Calculated properties

* tetragonal LuBiAl₂O₆ (P4/mmm, tetragonal): MACE-MPA-0+D3(BJ) (machine-learned potential) (remark: without LO-TO splitting) highest Γ-point phonon frequency 789 cm⁻¹
* cubic CuCr₄AlTe₈ (F4̄3m, cubic), -1.2% uniaxial strain along [110]: DFT-PBE total magnetic moment per atom 0.85 μB per atom
* monoclinic CoPt₃Ni₂ (C2/m, monoclinic), +1.5% biaxial strain in the (001) plane: EAM (force field) strain-induced change in total energy 3.790 meV atom⁻¹, average of the two in-plane principal stresses (tension taken as positive) 3.139 GPa
* Hg₆Si₂O₇, 2D form, -1.2% uniaxial strain along a shortest lattice vector: DFT-PBE ionization energy 5.58 eV
* rhombohedral CaNiMn₃O₈ (R3̄m, rhombohedral): PBE+U average volume per atom 12.9 Å3/atom
* MgTe2 (P63/mmc): WC calculated Eg 0.00 eV
* trigonal ScYO₃ (P3m1, trigonal): DFT (LDA) static εr 20.0; vs measured: ScYO3 (amorphous): static permittivity = 17 (film)
* tetragonal Al₃PAs₂ (I4̄m2, tetragonal): PET-OMat-S (machine-learned potential) (remark: without LO-TO splitting) highest Γ-point phonon frequency 419 cm⁻¹
* rhombohedral YIn₂AlO₆ (R3, rhombohedral), -0.8% uniaxial strain along [0001]: DFT-PBEsol harmonic mean of the directional hole effective masses 2.162 m_e, strain-induced change in total energy 0.517 meV atom⁻¹, uniaxial tensile stress (negative in compression) -1.438 GPa
* hexagonal ordered Ta₀.₅Nb₀.₅C (P6̄m2, hexagonal): DFT-PBEsol average volume per atom 12.9 Å3/atom
* monoclinic ordered AlP₀.₂₅As₀.₇₅ (Cm, monoclinic): DFT-PBE formation enthalpy -0.52 eV atom⁻¹
* ordered AsSbSe₀.₅S₁.₅Te, 2D form: DFT-PBEsol softest optical mode frequency at q = 0 (negative if unstable) -34.88 cm⁻¹
* rhombohedral ordered K₀.₅Li₀.₅NbO₃ (R3m, rhombohedral), +1.6% biaxial strain in the (0001) plane: DFT-PBEsol calculated Eg 2.09 eV
* Pb2BiNbO6 (P4/mmm): DFT-PBE electronic density of states near the Fermi level (within about 0.2 eV) 0.193 states/eV per atom
* chalcopyrite CuGaSe2 (I-42d): PET-MAD-S 1.6 (machine-learned potential) average volume per atom 21.9 Å3/atom; vs measured: volume = 21.76 Å³/atom (293 K, diffraction)
* MgCd2Te3 (P3m1): WC calculated Eg 1.01 eV